1. Zn2As3I [C2/c]: PET-OMat-S (machine-learned potential) atomic volume 24.4 Å³/atom
2. vanadium(III) nitride [P63/mmc], +0.5% (0001) biaxial strain: GGA-PBE atomic volume 8.6 Å³/atom; vs measured: unstrained VN (Fm-3m): volume 8.79 Å³/atom (diffraction)